Calculated properties

monoclinic AlGa3N4 (space group Cm, monoclinic) by HSE06 hybrid DFT -> calculated VBM–CBM gap 3.7 eV [experiment: AlGa3N4 (alloy, P63mc): band gap = 3.95 eV (film, 106 nm, 300 K, spectroscopic ellipsometry)]
WMo (space group Cmmm) by r2SCAN meta-GGA (remark: doubtful: it includes the strain energy of another functional's geometry) -> formation energy from the elements 0.0 eV per atom
cubic Bi3GaBr3 (space group Pm-3m, cubic) by r2SCAN meta-GGA -> density of states within about 0.4 eV of the Fermi energy 0.484 states/eV per atom
cubic MnS2 (space group Pa-3, cubic) by DFT-LDA -> magnetization M 0.3 Bohr magnetons per atom
NiAl2O4 (space group Fd-3m) by GGA-PBEsol (remark: doubtful) -> density of states within about 0.4 eV of the Fermi energy 0.415 states/eV per atom, spin polarization P close to the Fermi level -99.87 %
lautite (CuAsS) (space group Pnma), (100) surface, 16.9 Å film by r²SCAN+SOC (remark: doubtful: it includes the strain energy of another functional's geometry) -> surface energy per unit area 0.5 J m⁻²
trigonal Ge5Si3 (space group P3m1, trigonal), Vac_Si⁰ defect (site 1 of 3), supercell of 32 atoms by GGA-PBE -> mean radial displacement of the defect's first coordination shell (positive outward) -0.055 Å, maximum host-atom displacement Δr_max 0.359 Å
TaW2 (space group Fmmm), (001) surface, 6.8 Å film by WC (remark: doubtful: it includes the strain energy of another functional's geometry) -> surface energy per unit area 3.7 J m⁻²
Bi2Sb4Se9, two-dimensional structure by rSCAN -> E_vac − E_CBM 5.0 eV
trigonal SrMg2As2 (space group P-3m1, trigonal), Sr_i⁰ defect, biaxial ε∥ = -3%, (0001) plane in the ordered lattice's basis, cell size 30 atoms by GGA-PBE -> maximum host-atom displacement Δr_max 0.274 Å
L12 Fe3Pd (space group Pm-3m, cubic), (111) surface plane, 6.5 Å thick by r2SCAN meta-GGA -> magnetization M 2.3 Bohr magnetons per atom
1T-CoTe2 by rev-vdW-DF2 -> lattice parameter a 3.757 Å, cell length c 5.503 Å, D_calc 7.756 g/cc, average nearest-neighbor distance ⟨dNN⟩ 2.546 Å, average spacing between adjacent layers 5.503 Å [experiment: a = 3.784, c = 5.403 Å (CdI2 type); CoTe2 (marcasite, Pnnm): density = 8 g/cm³ (from X-ray cell)]